Computed values

LiCl (space group P63mc), -0.8% uniaxial strain along [0001] | PBE0 | calculated band gap 8.01 eV; vs experiment: unstrained LiCl (rock salt, Fm-3m): band gap = 9.4 eV (mostly low-temperature values)
ordered NaTa0.5Nb0.5O3 (space group No. 99) | revPBE (remark: doubtful: it includes the strain energy of another functional's geometry) | formation energy -2.44 eV/atom
MgZnSSe (space group P3m1) | PBEsol | calculated band gap 1.88 eV
Fe4Co3Ni (space group No. 123) | PBEsol | lattice constant a 2.826 Å | lattice constant c 11.12 Å | density 8.574 g/cm³ | mean distance to the nearest neighbour 2.431 Å
alpha-GeTe (space group No. 160) | WC | shear modulus (Hill average) 37.71 GPa | Young's modulus (Hill average) 91.93 GPa | elastic constant C11 116.0 GPa | elastic constant C12 26.11 GPa | elastic constant C13 35.53 GPa; vs experiment: shear modulus = 20 GPa (resonant ultrasound spectroscopy at room temperature), Young's modulus = 58.5 GPa (rhombohedral, ceramic, 300 K, derived from ultrasonic sound velocities)
NaRbAu2 (space group Fm-3m) | PBEsol | bulk modulus 34 GPa
MoReSe4 (space group No. 187), under an applied pressure of 1.5 GPa | optB88-vdW | density of states within about 0.2 eV of the Fermi level 0.523 states/eV per atom
ScVGe4 (space group F222), +0.5% biaxial strain in the (010) plane | PET-OMat-S (machine-learned potential) | energy relative to the unstrained cell 0.600 meV/atom | mean in-plane stress, positive in tension 1.163 GPa
CoAuC4 (space group No. 166) | r2SCAN | density of states within about 0.2 eV of the Fermi level 0.383 states/eV per atom
Ga5BN4P2 (space group No. 156) | PET-OMAD-S (machine-learned potential) | lowest optical phonon at the zone centre (negative if imaginary) 58.31 cm⁻¹
AuInTe2, sheet | HSE06 | calculated band gap 0.00 eV
diamond cubic Si | optB88-vdW (remark: without LO-TO splitting) | highest zone-center phonon frequency 508 cm-1; vs experiment: highest zone-centre phonon = 520 cm⁻¹ (diamond cubic, single crystal, micro-Raman)
NbV (space group No. 65), biaxially strained by +1.2% in the (010) plane | MACE-MPA-0 (machine-learned potential) | volume 16.1 Å³/atom
ordered In0.5Al0.5Sb (space group No. 115), at the lattice parameters of GaAlSb2 | PBE | bulk modulus 65 GPa
Zr2Fe3Ga (space group No. 194), biaxially strained by +0.8% in the (10-10) plane | PBEsol | volume 14.4 Å³/atom
NbW3S3Se5 (space group No. 6), biaxially strained by +3.6% in the (001) plane | PBE+D3(BJ) | lattice constant a 5.865 Å | lattice constant b 3.388 Å | lattice constant c 12.33 Å | density 7.696 g/cm³ | mean distance to the nearest neighbour 2.485 Å | shortest distance from Nb to its first shell of neighbours 2.457 Å
WMo2Si6 (space group No. 21), ε_[010] = -4.5%, uniaxial | PBEsol (remark: without LO-TO splitting) | highest zone-center phonon frequency 461 cm-1
Fe7Co (space group No. 229), ε_[110] = -3%, uniaxial | MACE-MPA-0 (machine-learned potential) | energy relative to the unstrained cell 8.948 meV/atom | uniaxial stress, positive in tension -7.808 GPa
Sn2HfGeN4 (space group No. 8), +2.25% uniaxial deformation along [100], cell otherwise fixed | HSE06@PBE | calculated smallest direct gap 2.407 eV
CdSnSe2 (space group No. 187) | r2SCAN+rVV10 | volume 33.9 Å³/atom
CdZn2O3 (space group No. 8), ε_[100] = +3%, uniaxial | PBE+D3 | energy relative to the unstrained cell 3.305 meV/atom | uniaxial stress, positive in tension 2.581 GPa
Sc5AlN6 (space group No. 12), ε_[100] = +1%, uniaxial | PBE | volume 11.2 Å³/atom
Ba2TiPbO6 (space group Fm-3m) | WC | calculated band gap 1.24 eV
PbTiCSn (space group No. 156) | PET-OMat-S (machine-learned potential) | bulk modulus 65 GPa